Simulation summary

CoNiSi2 (space group P21), (001) surface, 13.3 Å film; PBEsol; mean distance to the nearest neighbour: 2.298 Å; distance between the film's outermost nuclei: 11.83 Å; shortest distance between two atoms: 2.263 Å
trigonal Ga2AlPSb2 (space group No. 156), germanium at the aluminum position, sublattice concentration 1/4; PBEsol; lattice constant a: 4.198 Å; lattice constant c: 10.26 Å; mean distance from the doped site to its 4 nearest neighbours: 2.663 Å; change in volume per atom: 0.625 %
Nb2WMo2 (space group R-3m), (10-11) surface, 11.3 Å film; LDA; calculated band gap: 0.00 eV
orthorhombic titanium oxide TiO2 (space group No. 20), neutral oxygen vacancy (site 1 of 3), 36-atom simulation cell, O-rich chemical potentials; PBEsol (remark: doubtful: it includes the strain energy of another functional's geometry); formation energy: 6.25 eV
tetragonal tin iridium oxide SnIrO4 (space group No. 109); PBEsol; volume: 11.4 Å³/atom
zinc-blende CdTe, neutral cadmium-on-tellurium antisite, periodic cell with 32 atoms; PBE (remark: doubtful: the moment doesn't fit the electron count, so bands are partly filled on this k-mesh); net spin moment of the cell: 0.667 μB; largest spin moment on one atom: 0.045 μB
rhombohedral intermetallic AuAg (space group No. 166), (11-20) surface plane, 4.4 Å slab; WC (remark: doubtful: it includes the strain energy of another functional's geometry); surface energy: 1.20 J/m2
K4IrO4 (space group I4/m), (100) surface, 7.8 Å film; PW91 (remark: doubtful: it includes the strain energy of another functional's geometry); surface energy: 0.55 J/m2
FeB-type TiSi (space group No. 62); PBE; formation energy: -0.77 eV/atom; vs lab value: formation enthalpy = -145 kJ/mol, or -0.752 eV/atom (direct reaction calorimetry)
trigonal magnesium zinc oxide Mg3Zn5O8 (space group No. 156), aluminum at the magnesium position (site 1 of 3), sublattice concentration 1/9; PET-OMAD-S (machine-learned potential); substitution energy: -0.30 eV
trigonal TiSi5C6 (space group No. 156), nitrogen at the carbon position (site 6 of 6), doped with 16.7% nitrogen; LDA (remark: doubtful); net spin moment of the cell: 0.380 μB; largest spin moment on one atom: 0.357 μB
marcasite-type RuSb2, (100) surface plane, 6.0 Å slab; revTPSS; work function: 4.47 eV
monoclinic aluminum tantalum oxide AlTaO4 (space group No. 12), (100) surface plane, 11.6 Å slab; PBE; electron affinity: 3.60 eV
NaFeAs (space group P4/nmm), (100) surface, 5.8 Å film; r²SCAN (remark: doubtful: it includes the strain energy of another functional's geometry); surface energy: 1.09 J/m2
CsLuS2 (space group R-3m), (11-20) surface, 4.0 Å film; r²SCAN; electron affinity: 1.82 eV
2H-SnS2 (space group P-3m1), sheet, 2 layers; PBE+D3(BJ); electron affinity: 5.24 eV; vs lab value: SnS2 (P-3m1): electron affinity = 4.2 eV
trigonal Hf2SSe3 (space group No. 164), arsenic at the sulfur position, sublattice concentration 1/6; r2SCAN+D3(BJ); lattice constant a: 7.422 Å; lattice constant c: 6.096 Å; mean distance from the doped site to its 3 nearest neighbours: 2.636 Å; change in volume per atom: -0.797 %
hexagonal BN (space group No. 187); r2SCAN+rVV10; elastic constant C44: 6.58 GPa
rhombohedral lanthanum titanium oxide La4Ti3O12 (space group No. 148), neutral hydrogen in an interstitial position, periodic cell with 38 atoms; PBE; largest spin moment on one atom: 0.175 μB
orthorhombic Sn3GeO8 (space group No. 65), neutral hydrogen in an interstitial position, 24-site supercell, all Δμ = 0 relative to the elemental phases; WC (remark: doubtful: it includes the strain energy of another functional's geometry); formation energy: 0.13 eV
orthorhombic intermetallic W3Ag (space group No. 65); EAM (force field); volume: 16.6 Å³/atom
spinel CdCr2S4 (space group Fd-3m); PET-OMat-S (machine-learned potential); volume: 19.6 Å³/atom; vs lab value: volume = 19.05 Å³/atom (diffraction)
cubic Nb (space group No. 229), (311) surface plane, 5.5 Å slab; PBEsol; density of states within about 0.2 eV of the Fermi level: 1.455 states/eV per atom
chalcopyrite CdSnAs2 (space group I-42d), Al substituting for Cd, 25% Al; WC; calculated gap between filled and empty levels: 0.000 eV
trigonal HfZrSeTe3 (space group No. 156), antimony at the tellurium position (site 2 of 6), sublattice concentration 1/18; LDA (remark: doubtful: it includes the strain energy of another functional's geometry); substitution energy: 1.28 eV
rhombohedral Ge7Si3 (space group No. 160), neutral germanium vacancy (site 3 of 7), 30-atom simulation cell, Ge-rich chemical potentials; r²SCAN (remark: doubtful: it includes the strain energy of another functional's geometry); formation energy: 2.97 eV
rhombohedral ruthenium iridium silicide RuIrSi4 (space group No. 166), (11-20) surface plane, 4.0 Å slab; PBE; density of states within about 0.2 eV of the Fermi level: 0.624 states/eV per atom
hexagonal intermetallic AlCu (space group No. 187), (11-20) surface plane, 8.3 Å slab; EAM (force field); surface energy: 1.42 J/m2
orthorhombic intermetallic In2Ga (space group No. 69), (010) surface plane, 7.2 Å slab; PBEsol; surface energy: 0.44 J/m2
tetragonal intermetallic SnBi (space group No. 119), (100) surface plane, 12.4 Å slab; PBEsol; surface energy: 0.32 J/m2
rhombohedral GeS (space group No. 160), (11-20) surface plane, 11.3 Å slab; PBEsol (remark: doubtful: the cells may differ in a second way, such as a distortion that only some of them made, so their differences needn't come from the stated change); surface energy: 0.32 J/m2
hcp Fe (space group No. 194); PBEsol (remark: doubtful); density of states within about 0.2 eV of the Fermi level: 1.273 states/eV per atom; mean Fermi velocity: 3.596 10⁵ m/s